{"formula": "Mg3Pt2PdGa3", "sg": "P31m", "case": "neutral Pt vacancy, 27-atom cell", "xc": "DFT (r2SCAN)", "mean outward shift of the defect site's first shell of neighbours [Å]": 0.008, "largest shift of a host atom [Å]": 0.100}
{"formula": "Sb3AsS6", "case": "neutral antisite arsenic on the antimony sublattice (3-fold site) in a sheet, 40-atom supercell", "xc": "HISS", "theoretical widest gap near the Fermi level [eV]": 1.740, "theoretical gap between filled and empty levels [eV]": 1.740}
{"formula": "Sc2ZnN", "sg": "Cmcm", "case": "(001) surface, 4.4 Å film", "xc": "HISS", "work function [eV]": 2.8}
{"formula": "VPdS2", "sg": "P-6m2, hexagonal", "xc": "PET-OMAD-S (machine-learned potential)", "volume [Å³/atom]": 15}
{"formula": "Ti5Se4", "sg": "I4/m", "case": "Sn substituting for Ti (7-fold site), 1 in 15", "xc": "optB88-vdW", "density of states within about 0.4 eV of the Fermi level [states/eV per atom]": 0.718}
{"formula": "Ni2PtF8 (001)", "sg": "C2/m, monoclinic", "case": "8.3 Å thick", "xc": "hybrid DFT (HSE06)", "remark": "not the ground state", "theoretical band gap [eV]": 4.2}
{"formula": "Ba8ZnGa2 (110)", "sg": "C2/m, monoclinic", "case": "11.0 Å thick", "xc": "PET-MAD-S 1.6 (machine-learned potential)", "surface energy [J/m2]": 0.4}
{"formula": "HfZrS3Te", "sg": "P2/m, monoclinic", "case": "antimony-for-hafnium substitution (4-fold site), sublattice concentration 1/4", "xc": "r²SCAN+D3(BJ)-ATM", "substitution energy [eV]": 4.3}
{"formula": "Zr2BTe (11-20)", "sg": "P63/mmc, hexagonal", "case": "7.2 Å thick", "xc": "hybrid DFT (HSE06)", "remark": "doubtful: it includes the strain energy of another functional's geometry", "surface energy [J/m2]": 1.8}
{"formula": "YPdZn", "sg": "P31m, trigonal", "case": "scandium-for-yttrium substitution, sublattice concentration 1/9", "xc": "r²SCAN+SOC", "remark": "doubtful: it includes the strain energy of another functional's geometry", "substitution energy [eV]": 0.2}
{"formula": "rutile magnesium difluoride (101)", "sg": "P42/mnm, tetragonal", "case": "12.8 Å thick", "xc": "DFT (PBEsol)", "theoretical band gap [eV]": 6.1, "experiment": "bulk MgF2 (P42/mnm): band gap 12.4 eV (reflectance)"}
{"formula": "In5Ga3As8", "sg": "Pm", "xc": "DFT-LDA", "remark": "doubtful: the k-points may have missed a band edge, or a crossing of bands", "theoretical gap between filled and empty levels [eV]": 0.068}
{"formula": "SrPd3Ga", "sg": "P4/nmm, tetragonal", "xc": "DFT (r2SCAN)", "volume [Å³/atom]": 20}
{"formula": "Mo5B2As", "sg": "I4/mcm, tetragonal", "xc": "PET-OMat-S (machine-learned potential)", "bulk modulus [GPa]": 245}
{"formula": "Ca2Pd4InSb3", "sg": "P-4m2, tetragonal", "case": "neutral antisite indium on the antimony sublattice (4-fold site), 30-atom supercell", "xc": "DFT (PBEsol)", "density of states within about 0.4 eV of the Fermi level [states/eV per atom]": 0.486}
{"formula": "CrIr3", "sg": "Pm-3m", "xc": "hybrid DFT (HSE06)", "density of states within about 0.4 eV of the Fermi level [states/eV per atom]": 0.514, "spin polarisation near the Fermi level [%]": 35.73, "largest spin moment on one atom [μB]": 2.920}